Computed values

We ran LDA on VMnYSi₂ (I4̄m2, No. 119) (remark: doubtful) and found that its density of states within about 0.4 eV of the Fermi energy is 0.714 states/eV per atom, its spin polarisation of the electronic states near the Fermi level is -3.78 % and its highest spin moment of any atom is 2.648 Bohr magnetons. We ran LDA on BiNi₂ZrSc₄ (Fmmm, No. 69) and found that its density of states within about 0.4 eV of the Fermi energy is 1.131 states/eV per atom. In the lab, CrB2 (P6/mmm) shows an ordered moment of 0.5 μB (hexagonal C32 (AlB2-type), single crystal, for Cr, neutron scattering). We ran HISS on AlB2-type chromium diboride (P6/mmm, No. 191) and found that its density of states within about 0.4 eV of the Fermi energy is 0.166 states/eV per atom, its spin polarisation of the electronic states near the Fermi level is 9.42 % and its highest spin moment of any atom is 2.558 Bohr magnetons. We ran HSE06 on P substituting for N (next to 6 Ta) in Ta3MoN2 (P3m1) (1 in 8) and found that its density of states within about 0.4 eV of the Fermi energy is 0.407 states/eV per atom.